Calculated properties

We ran AM05 on Ba3 Ge2 O9 Si1 (R-3m) (remark: doubtful: it includes the strain energy of another functional's geometry) and found that its energy of mixing ΔE_mix (reference states: BaSiO3 and BaGeO3, both in space group R-3m) is -19.22 meV/atom. When the (010) surface of NbW3Mo2 (Imma) (9.5 Å film) is calculated with r²SCAN+SOC, the electron work function is 4.15 eV. We ran HSE06+D3(BJ) on a 2D sheet of Ag1 Br1 Cl1 (Cm) (3 layers) (remark: doubtful) and found that its electron work function is 6.70 eV. We ran r2SCAN on substitutional calcium on the molybdenum site in WC-type MoC (1 in 18) and found that its electronic density of states near the Fermi level (within about 0.4 eV) is 0.353 states/eV per atom. When a (100) slab of Al1 Sc2 Zn2 (P4/mbm) (10.1 Å film) is calculated with PBEsol, the surface energy per unit area is 1.58 J m-2. We ran SevenNet-l3i5 (machine-learned potential) on spinel Sc2ZnO4 and found that its isotropic shear modulus μ (Hill approximation) is 67.59 GPa, its modulus of elasticity (Hill average) is 175.4 GPa, its elastic modulus C11 is 214.4 GPa, its elastic modulus C12 is 109.0 GPa, its elastic modulus C44 is 79.87 GPa and its VRH Poisson's ratio is 0.297. We ran r2SCAN on Zn substituting for Ga in Ni2GaO4 (I41/amd) (1 in 4) and found that its cell parameter a is 5.784 Å, its unit-cell parameter c is 8.210 Å, its average nearest-neighbor distance at the 4-coordinate dopant site is 1.969 Å and its ΔV/V (per-atom volumes) is -0.031 %. When substitutional tantalum on the zirconium site in cubic MgZrF6 (1 in 4) is calculated with r²SCAN+D3(BJ), the total spin magnetic moment of the cell is 1 μ_B and the largest local spin magnetic moment μ_spin is 0.538 μ_B. When a neutral missing yttrium atom (next to 7 Ag and 1 Ga) in Ag3 Ga1 Y4 (R-3m) (32-atom cell) is calculated with r²SCAN+D3(BJ), the electronic density of states near the Fermi level (within about 0.4 eV) is 0.686 states/eV per atom. We ran SevenNet-0 (machine-learned potential) on substitutional nickel on the palladium site (site 3 of 3) in Au2 Cu1 Pd5 (Pbam) (1 in 20) and found that its substitution energy E_sub is 0.27 eV. We ran PBEsol on a neutral missing sulfur atom (next to 2 Mo and 1 Ta) in a sheet of Mo2 S6 Ta1 (27-atom cell) and found that its electronic density of states near the Fermi level (within about 0.4 eV) is 0.340 states/eV per atom. We ran AM05 on La1 O3 Sc1 (R3c) and found that its K_0 is 136 GPa. We ran HISS on a (100) slab of P2 Zn1 (Pna21) (9.2 Å film) and found that its calculated minimum direct energy gap is 2.684 eV. Measurements on bulk P2 Zn1 (P41212) find a smallest direct gap of 2.46 eV (optical spectra). When Cl1 Pd12 Se15 (Pm) is calculated with LDA, the electronic density of states near the Fermi level (within about 0.4 eV) is 0.547 states/eV per atom. When Mg9La16Y2 (C2/m) (close pair) is calculated with WC, the electronic density of states near the Fermi level (within about 0.4 eV) is 1.232 states/eV per atom. We ran r2SCAN on Sb1 Te1 U1 (P4/nmm) (remark: doubtful: it includes the strain energy of another functional's geometry) and found that its formation energy is -0.89 eV/atom. We ran HISS on a sheet of Mg2Ga2S2Se3 and found that its calculated maximum gap around the Fermi energy is 2.138 eV and its calculated HOMO-LUMO gap is 2.138 eV. When a (100) slab of In1 N2 Sc1 (Pmma) (11.3 Å film) is calculated with r2SCAN, the surface energy per unit area is 2.26 J m-2. When Cl4 I1 Rb5 (I4/mmm) is calculated with r2SCAN, the cell parameter a is 4.832 Å, the unit-cell parameter c is 33.83 Å, the theoretical density is 2.926 g/cc, the average distance from each atom to its closest neighbor is 3.300 Å and the separation of the closest pair of atoms is 3.248 Å. We ran PBEsol on a film, in (110) orientation, of Se1 Th1 (about 10 Å thick, with Y for the outermost Th) and found that its average distance from each atom to its closest neighbor is 3.014 Å, its vertical height h between the lowest and highest atoms is 7.568 Å and its minimum distance d_min from a substitution site to any atom in the rest of the slab is 2.962 Å. We ran r2SCAN on As4 Ga1 In3 (P3m1) and found that its cell parameter a is 4.234 Å and its unit-cell parameter c is 13.96 Å. We ran r²SCAN+SOC on C2 Hf3 P2 Zr3 (Cm) and found that its electronic density of states near the Fermi level (within about 0.4 eV) is 0.378 states/eV per atom. When C1 P1 Zr3 (Cmcm) is calculated with BLYP, the electronic density of states near the Fermi level (within about 0.2 eV) is 0.430 states/eV per atom. When substitutional manganese on the ruthenium site in La2 Li1 O6 Ru1 (C2/m) (1 in 4) is calculated with optB88-vdW (remark: not the ground state), the total spin magnetic moment of the cell is 11 μ_B and the largest local spin magnetic moment μ_spin is 2.524 μ_B.